Simulation summary

| Crystal | Space group | System | experiment | Theory | Calculated band gap [eV] |
|---|---|---|---|---|---|
| thallium(I) selenide | P-3m1 | - | - | LDA (VWN) | 0.00 |
| FeNb2Ta3 | Cmmm | FM state | - | HSE06 | 0.00 |
| Al4Ga2N3P3 | Cm | - | - | HSE06 | 1.07 |
| Ba2IrO4 | I4/mmm | +2% biaxial strain in (001), no Poisson relaxation | Ba2IrO4 (I4/mmm): band gap = 0.11 eV (film, 295 K, optical absorption edge) | PBEsol | 0.00 |